Calculated properties

| Compound | Space group | Case | experiment | Method | Atomic volume [Å3/atom] |
|---|---|---|---|---|---|
| Nb1 O4 Y1 | #13 | +2.4% uniaxial strain parallel to [100] | unstrained Nb1 O4 Y1 (C2/c): volume = 12.22 Å³/atom (diffraction) | HSE06 | 12.3 |
| Li1 Rh1 Si1 Zr1 | #216 | - | - | r2SCAN | 14.6 |
| C4 Hf2 Nb1 Si1 | #156 | - | - | HSE06 | 14.0 |
| MgCd3S3Se | P3m1 | at 3 GPa | - | HSE03 | 24.5 |
| Cu1 Ir1 Ti1 | #63 | - | - | PET-OMAD-S (machine-learned potential) | 13.7 |
| Sc6O | P-31m | - | - | PBEsol | 20.1 |
| ZrNbAs | I4/mmm | -0.8% biaxial strain in the (001) plane | - | TM | 18.0 |
| HfZrN2O | I4mm | +1% uniaxial strain along [110] | - | PBEsol | 17.5 |
| Br1 Ga1 O4 Sb2 | #123 | - | - | MACE-MPA-0 (machine-learned potential) | 15.3 |
| Al2HfO5 | C2/c | - | - | SevenNet-0 (machine-learned potential) | 10.4 |
| Au1 Br1 Cs2 | #225 | - | - | r2SCAN | 40.2 |
| Ca1 O3 Zr1 | #63 | - | Ca1 O3 Zr1 (Pm-3m): volume = 12.99 Å³/atom (diffraction) | HSE06 | 12.6 |
| H1 S1 Se1 Y1 | #11 | - | - | r2SCAN | 20.7 |
| Sr2FeWO6 | Fm-3m | - | Sr2FeWO6 (P21/c): volume = 12.57 Å³/atom (diffraction) | PET-OMat-S (machine-learned potential) | 13.0 |
| Cu1 Mg1 Pt1 Tl1 | #216 | - | - | PBEsol | 16.6 |
| Br1 I1 K1 | #12 | - | - | HSE06 | 47.9 |
| B6 V2 Zr1 | #191 | - | - | PBEsol | 8.5 |
| Ga1 Ge1 Na1 S2 Se2 | #5 | - | - | vdW-DF3-opt2 | 25.4 |
| Hf2 N1 Sc1 | #65 | - | - | HSE06 | 17.9 |
| Ag1 Ba1 Bi1 | #194 | - | volume = 32.39 Å³/atom (diffraction) | HISS | 33.5 |
| CaB2TiO6 | R-3c | - | - | HSE06 | 10.5 |
| rock salt CdS | #225 | (110) biaxial strain, ε = +0.5% | unstrained CdS (F-43m): volume = 24.81 Å³/atom (diffraction) | MACE-MPA-0 (machine-learned potential) | 21.0 |
| O2 Si1 | #82 | - | O2 Si1 (P3121): volume = 12.58 Å³/atom (diffraction) | MACE-MPA-0+D3(BJ) (machine-learned potential) | 15.8 |
| Hf4InGa | C2/m | - | - | r2SCAN+SOC | 20.7 |
| Ag2 Al1 B1 Te4 | #82 | - | - | PBEsol | 26.6 |
| Mg3Cd3Se5Te | P3m1 | - | - | vdW-DF3-opt1 | 28.3 |
| Ba3 Hf2 S4 Se4 Sr1 | #1 | - | - | MACE-MPA-0 (machine-learned potential) | 32.8 |
| Br4 Ca1 Cl2 Mn1 | #5 | - | - | rVV10 | 28.2 |
| Ca1 O6 Sc2 Ti1 | #148 | - | - | r2SCAN+rVV10 | 13.0 |
| Au3 Cu5 | #65 | at 9 GPa | - | BEEF-vdW | 13.9 |
| Mn2 Pd1 Ti3 | #123 | - | - | BLYP | 14.6 |
| rock salt ScS | #225 | - | volume = 17.23 Å³/atom (diffraction) | PBEsol | 17.0 |